C7H10O6 (P21): theory against experiment

Volume: measured: 9.11 Å³/atom (293 K, diffraction) | calculated: r²SCAN+rVV10 8.17 Å³/atom